When ZrTiTa4Mo6 [C2/m] is calculated with PET-OMat-S (machine-learned potential) (remark: without LO-TO splitting), the highest optical phonon frequency at Γ is 243 cm-1.
Experiment gives unstrained Ca3WO6 (P21/c) a highest zone-centre phonon of 811 cm⁻¹ (powder, Raman). When Ca3WO6 [C2/m] (-3% uniaxial strain along [100]) is calculated with r2SCAN (remark: without LO-TO splitting), the highest optical phonon frequency at Γ is 833 cm-1.
We ran r2SCAN on MoRu2Ni2 [I4mm, tetragonal] (strained +3% in shear between [001] and [110]) (remark: without LO-TO splitting) and found that its highest optical phonon frequency at Γ is 253 cm-1.
We ran r2SCAN on CrB [Pnma, orthorhombic] (remark: without LO-TO splitting) and found that its highest optical phonon frequency at Γ is 829 cm-1.
When N3Cl [Cmc21, orthorhombic] (at a pressure of 8 GPa) is calculated with LDA (remark: without LO-TO splitting), the highest optical phonon frequency at Γ is 2221 cm-1.
We ran SevenNet-l3i5 (machine-learned potential) on ordered GeS0.5Te0.5 [Cm, monoclinic] (under biaxial strain of +1% in the (100) plane) (remark: doubtful: it relaxed to a cell whose proportions differ from the given one's by over 8%; without LO-TO splitting) and found that its highest optical phonon frequency at Γ is 211 cm-1.
We ran PBEsol on Mo3Ta2NbC6 [P-3m1, trigonal] (remark: without LO-TO splitting) and found that its highest optical phonon frequency at Γ is 680 cm-1.
We ran PET-MAD-S 1.6 (machine-learned potential) on Y4AsSbBi2 [P2/m, monoclinic] (remark: without LO-TO splitting) and found that its highest optical phonon frequency at Γ is 171 cm-1.
We ran r2SCAN on wurtz-stannite Cu2CdSiS4 (under uniaxial strain of +1.5% in the [010] direction) (remark: without LO-TO splitting) and found that its highest optical phonon frequency at Γ is 515 cm-1.
We ran PBEsol on InGa3As4 [R3m] (remark: without LO-TO splitting) and found that its highest optical phonon frequency at Γ is 263 cm-1.
We ran PET-MAD-S 1.6+D3(BJ) (machine-learned potential) on H5NBr2 [Imm2, orthorhombic] (at the lattice parameters of H5NCl2) (remark: without LO-TO splitting) and found that its highest optical phonon frequency at Γ is 3220 cm-1.
We ran PET-MAD-S 1.6 (machine-learned potential) on Nb4AuZnC2 [P-6m2] (remark: without LO-TO splitting) and found that its highest optical phonon frequency at Γ is 629 cm-1.
We ran optB88-vdW on beta-AuSe (remark: without LO-TO splitting) and found that its highest optical phonon frequency at Γ is 208 cm-1.
We ran r2SCAN on SiCN2 [Pmn21] (remark: without LO-TO splitting) and found that its highest optical phonon frequency at Γ is 1188 cm-1.
When CaWF6 [P312, trigonal] is calculated with r2SCAN (remark: doubtful: differences from other cells or methods may come from unequal k-meshes, smearings or other settings; without LO-TO splitting), the highest optical phonon frequency at Γ is 632 cm-1.
When RuPtZnAl [F-43m, cubic] is calculated with HISS (remark: without LO-TO splitting), the highest optical phonon frequency at Γ is 313 cm-1.
We ran HSE06 on NbZrTa2Si2 [I4mm, tetragonal] (remark: without LO-TO splitting) and found that its highest optical phonon frequency at Γ is 407 cm-1.
We ran r2SCAN on Sr2MnSnO6 [I4/m, tetragonal] (remark: without LO-TO splitting) and found that its highest optical phonon frequency at Γ is 785 cm-1.
When ordered AlAs0.25Sb0.75 [P-4m2, tetragonal] (under uniaxial strain of +2% in the [100] direction) is calculated with PBEsol (remark: without LO-TO splitting), the highest optical phonon frequency at Γ is 340 cm-1.
We ran PBEsol on Ca3Hg2Ga [P4/mmm, tetragonal] (at the lattice parameters of Ca3Ag2Ga) (remark: without LO-TO splitting) and found that its highest optical phonon frequency at Γ is 184 cm-1.
When MgRhPdZn [F-43m, cubic] is calculated with LDA (remark: without LO-TO splitting), the highest optical phonon frequency at Γ is 315 cm-1.
When Y4Te3 [R-3m, rhombohedral] is calculated with LDA (remark: without LO-TO splitting), the highest optical phonon frequency at Γ is 196 cm-1.
When Cu2IrGa [P4/mmm, tetragonal] is calculated with HSE03 (remark: without LO-TO splitting), the highest optical phonon frequency at Γ is 229 cm-1.
When unstrained MoP (P-6m2) is measured, the highest zone-centre phonon is 409 cm⁻¹ (single crystal, Raman at room temperature). When WC-type MoP (under biaxial strain of +1.5% in the (11-20) plane) is calculated with HSE06 (remark: without LO-TO splitting), the highest optical phonon frequency at Γ is 411 cm-1.